Simulation summary

When the monoclinic Pb2HgS3(100) surface (space group C2/m) (film 6.0 angstroms in thickness) is calculated with HISS+SOC, the electron affinity χ is 4.6 eV. When the neutral point defect Na_i in cubic Cs2NaWF6 (space group Fm-3m) (supercell size: 30 atoms, reference: pure elements) is calculated with r²SCAN, the defect formation energy is 1.3 eV. We ran MVS on the point defect Ag_Ir in tetragonal TiIr2Al (space group I4/mmm) (substitution level 1/16) and found that its D(E) averaged from about 0.4 eV below to about 0.4 eV above EF is 0.360 states/eV per atom. We ran HSE06 on the (0001) surface of Ir (space group P63/mmc) (11.1 Å film) and found that its calculated Eg is 0.0 eV. Experiment gives bulk Ir (Fm-3m) a band gap of 0 eV (a metal, no gap). When the (001) surface of CuBiO3 (space group P21/c) (12.6 Å film) is calculated with HISS, the electron affinity χ is 4.4 eV. When the monoclinic W2Mo8Cr(100) surface (space group C2/m) (film 15.3 angstroms in thickness) is calculated with r²SCAN+rVV10, the D(E) averaged from about 0.2 eV below to about 0.2 eV above EF is 0.714 states/eV per atom. We ran HSE06 on the (001) surface of TaIr2 (space group I41/amd) (12.0 Å film) and found that its D(E) averaged from about 0.2 eV below to about 0.2 eV above EF is 0.426 states/eV per atom. When the tetragonal RuNi4Ga5(110) surface (space group P4/mmm) (film 4.2 angstroms in thickness) is calculated with PBEsol, the workfunction is 4.8 eV. We ran N12 on Ni substituting for Fe in Y2FeIr4P3 (space group P-4m2) (1 in 4) (remark: doubtful: it includes the strain energy of another functional's geometry) and found that its ΔE_sub is -0.2 eV. We ran r²SCAN on the (11-20) surface plane of rhombohedral CuAlSe2 (copper aluminium diselenide) (space group R3m) (film 11.9 angstroms in thickness) and found that its surface energy σ is 0.3 J m⁻². When orthorhombic SrO2 (strontium peroxide) (space group Pnma) is calculated with r²SCAN, the median photon energy of the optical transitions is 10.10 eV. We ran r²SCAN+D3(BJ)-ATM on the orthorhombic TaRhP(001) surface (space group Pnma) (film 7.1 angstroms in thickness) and found that its calculated Eg is 0.0 eV. Measurements on bulk TaRhP (C37 (Co2Si type), Pnma) find a band gap of 0 eV (a metal, no gap).